GGA-PBEsol gives a neutral vacancy in trigonal elemental selenium [P3₂21, No. 154] (27-atom cell) an average outward relaxation of the first-neighbor shell around the defect of -0.147 angstrom and a max. displacement of host atoms of 0.208 angstrom. GGA-PBE gives a sheet of PtS2 an electron affinity χ of 4.6 eV. GGA-PBEsol gives a neutral Al vacancy in Nb₃AlC₂ [P6₃/mmc, No. 194] (48-atom cell, from the pure elements) a formation energy E_f of 3.3 eV. LDA gives a neutral In vacancy in ScInO₃ [R32, No. 155] (40-atom cell) a total spin magnetic moment of the cell of 3 Bohr magnetons and a largest local magnetic moment (spin contribution) of 0.504 Bohr magnetons. LDA gives SC16 GaAs [Pa-3] a lattice parameter a of 6.890 angstrom. SevenNet-0 (machine-learned potential) predicts that vacancy-ordered double perovskite cesium chlorostannate [Fm3̄m, No. 225] has a volume per atom of 35 Å3/atom. Experimentally, it has a volume of 30.78 Å³/atom (diffraction). PET-OMAD-S (machine-learned potential) predicts that the (010) face of silicon(IV) oxide (SiO₂) [Pna2₁, No. 33] (14.3 Å film) has a specific surface energy of 2.0 J m-2. In the lab, SiO2 (amorphous) shows a mean surface energy of 0.259 J/m² (296 K, heat of solution). MACE-MPA-0 (machine-learned potential) gives Cd₃Ag₂Hg₁₀Te₁₅ [C2, No. 5] (middle pair) (remark: doubtful) a binding energy E_b of the defect pair (negative for attraction) of 0.198 eV. GGA-PBE predicts that Fe at the Ni position in nickelous oxide (NiO) [I4/mmm, No. 139] (under +2.4% of biaxial strain in the (001) plane, 6.25% Fe) (remark: not the ground state) has a N(E) within ~0.4 eV of E_F of 0.624 states/eV per atom, a spin polarisation in the vicinity of the Fermi level of -30.24 %, a total spin magnetic moment of the cell of 31.67 Bohr magnetons and a largest local magnetic moment (spin contribution) of 3.821 Bohr magnetons. PBE+D3(BJ) gives a two-dimensional structure of In₆Te₃Se₂S [Cm, No. 8] (2 layers) (remark: doubtful) an electron affinity χ of 4.3 eV. GGA-PBEsol gives Si at the Ga position in ordered Ga₀.₄Al₀.₆Sb [C2, No. 5] (1 in 6) a theoretical widest gap in the density of states around E_F of 0.704 eV and a theoretical E_LUMO − E_HOMO of 0.000 eV. GFN1-xTB (tight binding) gives HfGeSi₄N₈ [Pm, No. 6] a hole conductivity effective mass (directional harmonic mean) of 2.960 mₑ, a Hill-averaged shear modulus G_H of 32.17 GPa, a Hill Young's modulus E_H of 90.27 GPa, a highest Γ-point phonon frequency of the simulation cell of 991.7 cm^-1, a Poisson's ratio from the Hill-averaged bulk and shear moduli of 0.403 and a longitudinal wave velocity of the polycrystalline aggregate of 6.573 km/s. r²SCAN gives Cu at the Zn position (site 7 of 7) in ordered Mg₀.₁₂₅Zn₀.₈₇₅O [Pm, No. 6] (14.3% Cu) a theoretical E_LUMO − E_HOMO of 0.000 eV. GGA-PBEsol predicts that the (010) face of iron arsenide sulfide (FeAsS) [P2₁/c, No. 14] (11.2 Å film) (remark: doubtful) has an E_vac − E_VBM of 4.9 eV. MACE-MPA-0 (machine-learned potential) predicts that Sn2GeSi3N8 [Pm] has a volume per atom of 13 Å3/atom. rev-vdW-DF2 gives the Ba₂LaSbO₆(010) surface [C2/m, No. 12] (9.1 Å film) an electron affinity χ of 3.6 eV.